Computed values

ClLiPY (space group R3m, no. 160) (+0.75% biaxial strain in the (0001) plane) was studied in HSE06@PBE, where its theoretical smallest direct gap equals 3.221 eV.
ordered Hf$_{0.5}$Zr$_{0.5}$N (space group P4/mmm, no. 123) (-3% biaxial strain in the (001) plane, other dimensions held) was studied in PET-MAD-S 1.6 (machine-learned potential), where its energy relative to the unstrained cell equals 43.31 meV/atom and its mean in-plane stress, positive in tension equals -21.25 GPa.
ordered Mg$_{0.5}$Zn$_{0.5}$O (space group C2/m, no. 12) was studied in r2SCAN+D3(BJ)-ATM, where its volume equals 9.4 Å³/atom.
AgAlO$_2$ (space group Pna2$_1$, no. 33) (+2.4% biaxial strain in the (010) plane) was studied in PBEsol (remark: without LO-TO splitting), where its highest zone-center phonon equals 825 cm-1. In experiments on unstrained AgAlO2 (3-layer polytype, R-3m), the highest zone-centre phonon is 711 cm⁻¹ (powder, Raman).
Within PBEsol, ordered SnS$_{1.25}$Se$_{0.75}$ (space group Cm, no. 8) (-2.4% biaxial strain in the (001) plane, other dimensions held) is found to have an energy relative to the unstrained cell of 9.933 meV/atom and a mean in-plane stress, positive in tension of -2.816 GPa.
Within optB88-vdW, SeSn$_3$Te$_2$ (space group C2/m, no. 12) (+1.6% uniaxial strain along [010]) is found to have a theoretical band gap of 0.00 eV.
Within PBEsol, Bi$_2$CaMg$_2$ (space group P$\bar{3}$m1, no. 164) (-1% uniaxial strain along [1-100]) (remark: without LO-TO splitting) is found to have a highest zone-center phonon of 234 cm-1.
TaHf2NbSi4 (space group Pmmm) was studied in MACE-MPA-0 (machine-learned potential) (remark: without LO-TO splitting), where its highest zone-center phonon equals 373 cm-1.
Al$_9$Ta$_2$W (space group Fmmm, no. 69) was studied in MACE-MPA-0 (machine-learned potential), where its shear modulus (Hill average) equals 104.1 GPa, its Young's modulus (Hill average) equals 257.1 GPa, its Poisson's ratio (Hill average) equals 0.235, its longitudinal speed of sound in a polycrystal equals 6.416 km/s, its transverse speed of sound in a polycrystal equals 3.778 km/s and its elastic Debye temperature equals 505.9 K.
Within WC, a two-dimensional crystal of I is found to have a density of states within about 0.4 eV of the Fermi level of 0.491 states/eV per atom.
ordered GeS$_{0.5}$Se$_{0.5}$ (space group P2$_1$/m, no. 11) was studied in LDA, where its electron effective mass equals 0.24 m_e.
TaWSSe3 (space group P3m1) (+0.75% biaxial strain in the (0001) plane) was studied in PBE+D3(BJ), where its volume equals 20.2 Å³/atom.